tetragonal manganese distannide in I4/mcm, tetragonal, (110) surface, slab: large
functional: RPBE
adsorption energy of H by RPBE: -0.20 eV

rhombohedral dysprosia in R-3c, rhombohedral, (0001) surface
functional: DFT-r2SCAN
surface energy: 1.6 J/m2

monoclinic PrCoSn2 in P21/m, monoclinic, (100) surface
functional: DFT-r2SCAN
surface energy: 0.9 J/m2

monoclinic Pa2Sc6C7 in C2/m, monoclinic
functional: DFT-HSE06
calculated band gap: 0.0 eV

10H-SiC in P3m1
functional: DFT-HSE06
energy of formation: -0.3 eV/atom
measured: SiC (phase not stated): formation enthalpy = -15 kcal/mol (298 K)

monoclinic Hf16Ni31HgAl16 in Cm, monoclinic
functional: DFT-r2SCAN
shear modulus: 47 GPa
Young's modulus: 128 GPa

rhombohedral CoNiSi2 in R3, rhombohedral
functional: DFT-r2SCAN
volume: 11 Å³/atom

KZnScSeS2 in Cmc21
functional: DFT-r2SCAN
bulk modulus: 34 GPa

orthorhombic CsBaPtAu in Pmmn, orthorhombic
functional: DFT-r2SCAN
net moment: 0.0 μB/atom

tetragonal strontium ferrate(VI) in I41/amd, tetragonal
functional: DFT-r2SCAN
bulk modulus: 65 GPa

Sn(SO4)(SeO4) in P-3
functional: r2SCAN+rVV10
density: 4.11 g/cm³
energy above competing phases: 31 meV/atom
cohesive energy: 4.12 eV/atom

beta-indium monoselenide
functional: rev-vdW-DF2
energy of formation: -0.5 eV/atom
measured: InSe (phase not stated): formation enthalpy = -118 kJ/mol (powder, 298.15 K, uncertainty 13 kJ/mol, auxiliary data not documented, oxygen combustion calorimetry)

beta1-NiZn
functional: DFT-r2SCAN
net moment: 0.0 μB/atom

titanite-type CaSi2O5
functional: DFT-r2SCAN
energy of formation: -3.1 eV/atom
measured: CaSi2O5 (P-1): formation enthalpy = -2483 kJ/mol (by high-temperature oxide melt calorimetry)

monoclinic Sc3TiTa4C8 in C2/m, monoclinic
functional: DFT-r2SCAN
adsorption energy of H by r2SCAN: -0.73 eV
adsorption energy of Cl by r2SCAN: -0.80 eV
adsorption energy of H less that of Cl by r2SCAN: 0.07 eV

monoclinic Rb3Cr7O12 in C2/m, monoclinic
functional: DFT-r2SCAN
bulk modulus: 125 GPa

tetragonal CaCoGe in P4/nmm, tetragonal
functional: DFT-r2SCAN
volume: 19 Å³/atom

monoclinic Hf2B2O7 in P21/m, monoclinic
functional: DFT-HSE06
net moment: 0.0 μB/atom

Zr5Si4 in P41212
functional: DFT-r2SCAN
bulk modulus: 140 GPa

Ba7Nb6O21 in R-3m
functional: r2SCAN+rVV10
bulk modulus: 142 GPa

HfTi2O6 in C2/m, (110) surface, on: cation
functional: DFT-r2SCAN
adsorption energy of H2O on a metal or metalloid ion: -1.32 eV
adsorption energy of NH3 on a metal or metalloid ion: -1.51 eV
adsorption energy of H2O on a metal or metalloid ion less that of NH3: 0.19 eV

zincblende zinc oxide, (110) surface
functional: band alignment (HSE06, as a correction to r2SCAN+rVV10)
limiting barrier from CdTe by HSE06: -0.40 eV
barrier for holes from CdTe by HSE06 at the most stable face: 1.24 eV
barrier for electrons from CdTe by HSE06 at the most stable face: -0.40 eV

SrNiO3 in Pnma
functional: r2SCAN+rVV10
bulk modulus: 102 GPa

tetragonal Ti2VSi2 in P4/mbm, tetragonal
functional: DFT-r2SCAN
energy of formation: -0.7 eV/atom

tetragonal NbGeAs in P4/nmm, tetragonal, point defect H_{i}
functional: DFT-r2SCAN
binding energy of one added H atom: -1.28 eV
volume that one added H atom takes up: 6.4 Å³
change of the cell's net moment with one H atom added: 0.00 μB

BaThCuZnSi2 in P21/m
functional: DFT-r2SCAN
bulk modulus: 71 GPa

tetragonal Cd2BeSiO4 in I-42m, tetragonal
functional: DFT-PBEsol
volume: 12 Å³/atom

Sc11Ni8Bi11 in C2
functional: DFT-HSE06
calculated band gap: 0.0 eV

trigonal K4La10Te11 in P-3m1, trigonal, no spin
functional: r2SCAN+rVV10
energy of formation: -1.6 eV/atom

rhombohedral Ti24Sb24O in R3, rhombohedral, no spin
functional: DFT-r2SCAN
energy of formation: -0.6 eV/atom

rhombohedral Li8ThTe6 in R-3, rhombohedral
functional: r2SCAN+rVV10
bulk modulus: 30 GPa

orthorhombic MoTeSe in Pnnm, orthorhombic
functional: r2SCAN+rVV10
shear modulus: 30 GPa
Young's modulus: 74 GPa